First-principles data

1. AgInSnSe4 (#82): r2SCAN+rVV10 κ_lat along the a axis at 300 K from the phonon Boltzmann equation in r2SCAN 2.00 W/(m·K), BTE-calculated b-direction phonon thermal conductivity κph at 300 K in r2SCAN 2.00 W/(m·K), lattice thermal conductivity along the c axis at 300 K (BTE, r2SCAN) 2.04 W/(m·K), phonon mean-free-path at a normalised accumulated thermal conductivity of 0.5 at 300 K (Peierls–Boltzmann equation, r²SCAN) 61.8 nm, lattice contribution to the thermal conductivity at 300 K (directional average, single isotope per element, r2SCAN + BTE) 2.03 W/(m·K), proportion of heat-carrying phonon scattering due to four-phonon interactions in an r2SCAN BTE calculation at 300 K 19.2 % [experiment: AgInSnSe4 (alloy, I-42d): thermal conductivity = 0.47 W/(m K) (295 K)]
2. calcium-ferrite-type CaGa2O4 (Pnma): r2SCAN κ_lat along the a axis at 300 K from the phonon Boltzmann equation in r2SCAN 6.68 W/(m·K), BTE-calculated b-direction phonon thermal conductivity κph at 300 K in r2SCAN 10.65 W/(m·K), lattice thermal conductivity along the c axis at 300 K (BTE, r2SCAN) 6.21 W/(m·K), phonon mean-free-path at a normalised accumulated thermal conductivity of 0.5 at 300 K (Peierls–Boltzmann equation, r²SCAN) 24.8 nm, lattice contribution to the thermal conductivity at 300 K (directional average, single isotope per element, r2SCAN + BTE) 7.92 W/(m·K), proportion of heat-carrying phonon scattering due to four-phonon interactions in an r2SCAN BTE calculation at 300 K 3.5 %
3. NdTeF (#129): r2SCAN κ_lat along the a axis at 300 K from the phonon Boltzmann equation in r2SCAN 3.04 W/(m·K), BTE-calculated b-direction phonon thermal conductivity κph at 300 K in r2SCAN 3.04 W/(m·K), lattice thermal conductivity along the c axis at 300 K (BTE, r2SCAN) 1.66 W/(m·K), phonon mean-free-path at a normalised accumulated thermal conductivity of 0.5 at 300 K (Peierls–Boltzmann equation, r²SCAN) 9.9 nm, lattice contribution to the thermal conductivity at 300 K (directional average, single isotope per element, r2SCAN + BTE) 2.62 W/(m·K), proportion of heat-carrying phonon scattering due to four-phonon interactions in an r2SCAN BTE calculation at 300 K 9.1 %
4. cerium scandium borate (#155): r2SCAN (remark: without scattering by spins) κ_lat along the a axis at 300 K from the phonon Boltzmann equation in r2SCAN 2.35 W/(m·K), BTE-calculated b-direction phonon thermal conductivity κph at 300 K in r2SCAN 2.35 W/(m·K), lattice thermal conductivity along the c axis at 300 K (BTE, r2SCAN) 2.46 W/(m·K), lattice contribution to the thermal conductivity at 300 K (directional average, single isotope per element, r2SCAN + BTE) 2.42 W/(m·K), lattice thermal conductivity along the most conductive direction at 300 K (BTE, r2SCAN) 2.46 W/(m·K)
5. dicalcium uranate (#15): r2SCAN κ_lat along the a axis at 300 K from the phonon Boltzmann equation in r2SCAN 4.68 W/(m·K), BTE-calculated b-direction phonon thermal conductivity κph at 300 K in r2SCAN 3.87 W/(m·K), lattice thermal conductivity along the c axis at 300 K (BTE, r2SCAN) 5.23 W/(m·K), phonon mean-free-path at a normalised accumulated thermal conductivity of 0.5 at 300 K (Peierls–Boltzmann equation, r²SCAN) 31.5 nm, lattice contribution to the thermal conductivity at 300 K (directional average, single isotope per element, r2SCAN + BTE) 4.49 W/(m·K), proportion of heat-carrying phonon scattering due to four-phonon interactions in an r2SCAN BTE calculation at 300 K 5.5 %
6. chalcopyrite cadmium tin diphosphide: r2SCAN+rVV10 κ_lat along the a axis at 300 K from the phonon Boltzmann equation in r2SCAN 16.68 W/(m·K), BTE-calculated b-direction phonon thermal conductivity κph at 300 K in r2SCAN 16.68 W/(m·K), lattice thermal conductivity along the c axis at 300 K (BTE, r2SCAN) 16.78 W/(m·K), phonon mean-free-path at a normalised accumulated thermal conductivity of 0.5 at 300 K (Peierls–Boltzmann equation, r²SCAN) 309.8 nm, lattice contribution to the thermal conductivity at 300 K (directional average, single isotope per element, r2SCAN + BTE) 17.47 W/(m·K), proportion of heat-carrying phonon scattering due to four-phonon interactions in an r2SCAN BTE calculation at 300 K 18.9 % [experiment: thermal conductivity = 14 W/(m K) (chalcopyrite, 300 K)]
7. Ca3Ti2O7 (Cmc21): r2SCAN κ_lat along the a axis at 300 K from the phonon Boltzmann equation in r2SCAN 3.19 W/(m·K), BTE-calculated b-direction phonon thermal conductivity κph at 300 K in r2SCAN 3.51 W/(m·K), lattice thermal conductivity along the c axis at 300 K (BTE, r2SCAN) 3.56 W/(m·K), phonon mean-free-path at a normalised accumulated thermal conductivity of 0.5 at 300 K (Peierls–Boltzmann equation, r²SCAN) 16.3 nm, lattice contribution to the thermal conductivity at 300 K (directional average, single isotope per element, r2SCAN + BTE) 3.43 W/(m·K), proportion of heat-carrying phonon scattering due to four-phonon interactions in an r2SCAN BTE calculation at 300 K 9.1 %
8. Ag2InBS4 (#82): r2SCAN κ_lat along the a axis at 300 K from the phonon Boltzmann equation in r2SCAN 0.72 W/(m·K), BTE-calculated b-direction phonon thermal conductivity κph at 300 K in r2SCAN 0.72 W/(m·K), lattice thermal conductivity along the c axis at 300 K (BTE, r2SCAN) 0.50 W/(m·K), phonon mean-free-path at a normalised accumulated thermal conductivity of 0.5 at 300 K (Peierls–Boltzmann equation, r²SCAN) 4.2 nm, lattice contribution to the thermal conductivity at 300 K (directional average, single isotope per element, r2SCAN + BTE) 0.66 W/(m·K), proportion of heat-carrying phonon scattering due to four-phonon interactions in an r2SCAN BTE calculation at 300 K 28.6 %
9. YAl7N8 (#8): r2SCAN κ_lat along the a axis at 300 K from the phonon Boltzmann equation in r2SCAN 39.49 W/(m·K), BTE-calculated b-direction phonon thermal conductivity κph at 300 K in r2SCAN 42.92 W/(m·K), lattice thermal conductivity along the c axis at 300 K (BTE, r2SCAN) 40.89 W/(m·K), phonon mean-free-path at a normalised accumulated thermal conductivity of 0.5 at 300 K (Peierls–Boltzmann equation, r²SCAN) 122.2 nm, lattice contribution to the thermal conductivity at 300 K (directional average, single isotope per element, r2SCAN + BTE) 41.07 W/(m·K), proportion of heat-carrying phonon scattering due to four-phonon interactions in an r2SCAN BTE calculation at 300 K 1.6 %
10. aluminum orthovanadate (#2): r2SCAN κ_lat along the a axis at 300 K from the phonon Boltzmann equation in r2SCAN 8.56 W/(m·K), BTE-calculated b-direction phonon thermal conductivity κph at 300 K in r2SCAN 8.21 W/(m·K), lattice thermal conductivity along the c axis at 300 K (BTE, r2SCAN) 7.16 W/(m·K), phonon mean-free-path at a normalised accumulated thermal conductivity of 0.5 at 300 K (Peierls–Boltzmann equation, r²SCAN) 71.9 nm, lattice contribution to the thermal conductivity at 300 K (directional average, single isotope per element, r2SCAN + BTE) 8.08 W/(m·K), proportion of heat-carrying phonon scattering due to four-phonon interactions in an r2SCAN BTE calculation at 300 K 6.9 %
11. gallium sesquitelluride (#9): r2SCAN+rVV10 κ_lat along the a axis at 300 K from the phonon Boltzmann equation in r2SCAN 3.51 W/(m·K), BTE-calculated b-direction phonon thermal conductivity κph at 300 K in r2SCAN 2.59 W/(m·K), lattice thermal conductivity along the c axis at 300 K (BTE, r2SCAN) 3.68 W/(m·K), phonon mean-free-path at a normalised accumulated thermal conductivity of 0.5 at 300 K (Peierls–Boltzmann equation, r²SCAN) 65.6 nm, lattice contribution to the thermal conductivity at 300 K (directional average, single isotope per element, r2SCAN + BTE) 3.28 W/(m·K), proportion of heat-carrying phonon scattering due to four-phonon interactions in an r2SCAN BTE calculation at 300 K 11.7 % [experiment: Ga2Te3 (F-43m): thermal conductivity = 0.013 W/(cm K); Ga2Te3 (α, F-43m): thermal conductivity = 0.47 W/(m K) (300 K)]
12. MnSbSe2Cl (C2/m): r2SCAN (remark: without scattering by spins) κ_lat along the a axis at 300 K from the phonon Boltzmann equation in r2SCAN 0.83 W/(m·K), BTE-calculated b-direction phonon thermal conductivity κph at 300 K in r2SCAN 2.20 W/(m·K), lattice thermal conductivity along the c axis at 300 K (BTE, r2SCAN) 0.81 W/(m·K), lattice contribution to the thermal conductivity at 300 K (directional average, single isotope per element, r2SCAN + BTE) 1.28 W/(m·K), lattice thermal conductivity along the most conductive direction at 300 K (BTE, r2SCAN) 2.20 W/(m·K)